According to rVV10, TaV2S6 (R-3) (remark: without LO-TO splitting) has a top zone-centre optical mode of 360 1/cm. According to DFT (r2SCAN), ordered GaMo0.5W0.5O4F (P-4m2) (+0.8% uniaxial strain along [100]) (remark: without LO-TO splitting) has a top zone-centre optical mode of 1020 1/cm. According to DFT (PBEsol), ordered Hf0.25Zr0.75O2 (Pmm2) (remark: without LO-TO splitting) has a top zone-centre optical mode of 943 1/cm. According to DFT (PBEsol), RuPdF6 (R-3) (remark: without LO-TO splitting) has a top zone-centre optical mode of 555 1/cm. At the r²SCAN+rVV10 level, InSnTe (R-3m) (remark: without LO-TO splitting) shows a top zone-centre optical mode of 203 1/cm. According to SevenNet-0 (machine-learned potential), BaZnTiSe4 (P4/nbm) (remark: without LO-TO splitting) has a top zone-centre optical mode of 316 1/cm. At the DFT (PBEsol) level, Mo2W5Ta (I4/mmm) (remark: without LO-TO splitting) shows a top zone-centre optical mode of 262 1/cm. According to HSE06+D3, Sr2TeBr2 (R-3m) (+1.5% uniaxial strain along [0001]) (remark: without LO-TO splitting) has a top zone-centre optical mode of 160 1/cm. At the PET-MAD-S 1.6 (machine-learned potential) level, Bi3Y3La3Te2Se (Cm) (at 2 GPa) (remark: without LO-TO splitting) shows a top zone-centre optical mode of 155 1/cm. At the DFT (PBEsol) level, diindium trioxide (C2/m) (remark: without LO-TO splitting) shows a top zone-centre optical mode of 627 1/cm. As measured, In2O3 (cubic bixbyite, Ia-3) has a highest zone-centre phonon of 628 cm⁻¹ (powder, 300 K, Raman scattering). At the DFT (r2SCAN) level, ScK2RbCl6 (R-3) (+0.5% uniaxial strain along [11-20]) (remark: without LO-TO splitting) shows a top zone-centre optical mode of 282 1/cm. At the DFT (PBEsol) level, Mg6Ga3Si2Ge (C2) (-2.4% biaxial strain in the (001) plane, other dimensions held) (remark: without LO-TO splitting) shows a top zone-centre optical mode of 360 1/cm.